Compound & Symmetry & System & experiment & Theory & Calculated E_gap [eV] \\
\hline
TaNb2P3(010) surface & Cc, no. 9 & film thickness 21.1 Å & - & DFT (PBEsol) & 0.00 \\
PdNiGaAl(110) surface & P4mm, no. 99 & film thickness 8.3 Å & - & DFT (PBE) & 0.00 \\
CuGaAl & - & (110) film, about 8 Å thick & - & DFT (PBE) & 0.00 \\
SnO & Pmn21, no. 31 & 2D form, layer count 4 & SnO (P4/nmm): optical gap 4.2 eV (nanostructure, 1 layer, electron energy-loss onset) & HSEsol & 2.42 \\
BiSbTe2Se & R3m, no. 160 & - & - & PBE0+D3(BJ)-ATM & 1.03 \\
Ti3NbAl2C2 & P3m1 & (11-20) surface, 7.7 Å film & - & r2SCAN meta-GGA & 0.00 \\
Hf2SnGeO8 & I-4m2, no. 119 & - & - & HSE06@PBE & 4.97 \\
Hg2Mg3ZnSe6 & P1, no. 1 & - & - & HSE06@PBE & 1.87 \\